Simulation summary

Q: What does HSE06 give for BaCu2Te2 [Pnma]?
A: The calculated band gap is 1.28 eV.

Task: estimate the r2SCAN result for Ta2MoFe [Fm-3m].
Answer: average volume per atom 15.4 Å³ per atom

Task: estimate the r2SCAN result for Ca2AgAuSb2 [Pmc21].
Answer: crystal density 6.94 g/cm3, ΔE vs. competing phases 8 meV atom⁻¹, cohesive energy E_c 3.45 eV atom⁻¹ and electronic density of states at the Fermi level N(E_F) 0.01 per eV per atom

Q: What does r2SCAN give for Y4N2S3 [C2/m]?
A: The calculated direct gap E_g^dir is 1.78 eV.

Q: What does r2SCAN, from the optical spectrum give for Mg2PdB2 [P63/mmc]?
A: The intraband plasma energy ħω_p is 5.66 eV.

Q: What does an independent-particle absorption spectrum (r2SCAN+rVV10, shifted to HSE06's gap) give for Ba3HfS5 [I4/mcm]?
A: The birefringence (λ = 589 nm) is 0.149, the index of refraction n for 589 nm light is 2.60 and the calculated absorption onset relative to the band gap is 0.00 eV.

Q: What does r2SCAN+D4, for the best-conducting or the mean polarisation give for Zr2Se3 [R3m]?
A: The interband onset energy (interband ε₂ = 1, best-conducting or average polarisation) is 0.69 eV and the energy of the lowest-lying plasmon mode for the most conducting or the mean polarization is 0.58 eV.

Q: What does optB86b-vdW give for CuI-IV?
A: The total magnetic moment per atom is 0.00 Bohr magnetons per atom.

Task: estimate the r2SCAN result for LaAcAl2O6 [Fm-3m].
Answer: crystal density 7.65 g/cm3, ΔE vs. competing phases 7 meV atom⁻¹ and cohesive energy E_c 6.77 eV atom⁻¹

Experiment gives RbGeBr3 (Pna21) a volume of 34.80 Å³/atom (diffraction).
Task: estimate the r2SCAN+rVV10 result for RbGeBr3 [Amm2].
Answer: average volume per atom 33.2 Å³ per atom

Task: estimate the r2SCAN+rVV10 result for Pd2OCl2 [I41/amd].
Answer: average volume per atom 19.6 Å³ per atom

Task: estimate the the Bethe-Salpeter equation (on r2SCAN's bands) result for α-LiGaO2 (gap: G0W0).
Answer: lowest singlet exciton binding energy from the Bethe–Salpeter equation 0.498 eV, E(first bright exciton) − E(S_1) 96 meV, offset above S_1 of the lowest singlet exciton that is not optically dark 96 meV, total oscillator strength of the first bright excitonic transition 1.05 per nm³, lowest bright exciton oscillator strength for optimally polarised light 3.2 per nm³ and singlet–triplet exchange splitting of the lowest exciton 90.4 meV